Calculated properties

Within mBJ, K2AgBiI6 (No. 225) is found to have a theoretical smallest direct gap of 2.315 eV.

When GaP (F-43m) is measured, the smallest direct gap is 2.88 eV (0 K, optical absorption). Within GW (G0W0 from PBE), zinc-blende GaP (F-43m) is found to have a theoretical smallest direct gap of 2.788 eV.

SnSi2C3 (No. 186) was studied in LDA, where its theoretical smallest direct gap equals 2.463 eV.

B2AsP (No. 160) was studied in LDA, where its theoretical smallest direct gap equals 2.631 eV.

Within optB88-vdW, Li5TaO5 (No. 12) (uniaxially strained by +0.8% along [100]) is found to have a theoretical smallest direct gap of 3.808 eV.

Within HSE06@PBE, Ca2TeO5 (C2/c) is found to have a theoretical smallest direct gap of 4.420 eV.

ordered Mg0.5Zn0.5S (No. 160) was studied in HSE06@PBE, where its theoretical smallest direct gap equals 3.611 eV.

Within TPSS, ordered Ba0.5Sr0.5Cl2 (No. 123) is found to have a theoretical smallest direct gap of 5.538 eV.

Within PBE0@PBE, ordered LiTa0.5Nb0.5O3 (No. 148) (biaxially strained by +2% in the (0001) plane, cell otherwise fixed) is found to have a theoretical smallest direct gap of 5.488 eV.

ordered Ga0.5Al0.5As (No. 156) was studied in GLLB-SC, where its theoretical smallest direct gap equals 1.313 eV.

Within PBEsol+U, ordered Sn0.5Si0.5O2 (No. 216) is found to have a theoretical smallest direct gap of 2.936 eV.

Experimentally, NaBr (Fm-3m) has a band gap of 7.1 eV. rock-salt NaBr was studied in GW (G0W0 from PBEsol), where its theoretical smallest direct gap equals 6.652 eV.

Within HSEsol, ZrSn2PtSe8 (No. 12) is found to have a theoretical smallest direct gap of 0.690 eV.

ZrSiC2 (No. 156) (biaxial ε∥ = -2%, (0001) plane) was studied in LDA, where its theoretical smallest direct gap equals 0.492 eV.

Within PBEsol, ordered Ge0.125Si0.875C (No. 160) is found to have a theoretical smallest direct gap of 2.757 eV.

In the lab, unstrained SiO2 (P42/mnm) shows an optical gap of 8.75 eV (single crystal, 290 K, optical absorption threshold). Within WC, SiO2 (No. 46) (biaxial ε∥ = -1.6%, (001) plane) is found to have a theoretical smallest direct gap of 6.051 eV.

ordered In0.25Al0.75As (No. 215) (uniaxially strained by +2.25% along [001]) was studied in GW (G0W0 from PBE), where its theoretical smallest direct gap equals 1.750 eV.

Ba4PbSn5O15 (No. 123) ([100]–[001] shear strain: +2.25%) was studied in r²SCAN, where its theoretical smallest direct gap equals 2.183 eV.

Within LDA, Pb3HfTi2O9 (No. 65) (P = 2 GPa) is found to have a theoretical smallest direct gap of 1.990 eV.

Ba3ZrSn2O9 (No. 65) (biaxial ε∥ = -2.25%, (001) plane) was studied in PBE0@PBE, where its theoretical smallest direct gap equals 4.893 eV.

Within LDA, MgH2 (No. 62) is found to have a theoretical smallest direct gap of 3.163 eV.

Within HSE06@PBE, Sr2HfPbO6 (No. 225) is found to have a theoretical smallest direct gap of 4.305 eV.

Within PBEsol, ordered Hf0.5Zr0.5O2 (No. 88) is found to have a theoretical smallest direct gap of 4.243 eV.

Within GW (G0W0 from PBEsol), Hf2N2S (No. 71) is found to have a theoretical smallest direct gap of 2.987 eV.

Within TPSS, Li2NbBiO6 (No. 146) (biaxially strained by +3.6% in the (0001) plane, cell otherwise fixed) is found to have a theoretical smallest direct gap of 0.210 eV.

Within LDA, ScGe2SbTe5 (No. 156) (biaxial ε∥ = +1.5%, (0001) plane) is found to have a theoretical smallest direct gap of 0.421 eV.

YScO3 (No. 194) was studied in PBEsol, where its theoretical smallest direct gap equals 3.163 eV.

Within LDA, Ba2F2ClI (No. 99) (uniaxially strained by -0.5% along [110]) is found to have a theoretical smallest direct gap of 4.508 eV.

Experimentally, In0.5Ga0.5N (alloy, wurtzite, P63mc) has a band gap of 1.75 eV (film, 295 K, optical absorption). Within PBE0, ordered In0.5Ga0.5N (No. 156) is found to have a theoretical smallest direct gap of 2.135 eV.

Within PBE, Cd2ZnS3 (No. 156) is found to have a theoretical smallest direct gap of 1.161 eV.

ScTaO4 (No. 115) (P = 10 GPa) was studied in LDA, where its theoretical smallest direct gap equals 2.959 eV.

Measurements on HfSe2 (P-3m1) find a smallest direct gap of 2.02 eV (1T, reflectivity). 1T-HfSe2 (P-3m1) was studied in SCAN, where its theoretical smallest direct gap equals 1.629 eV.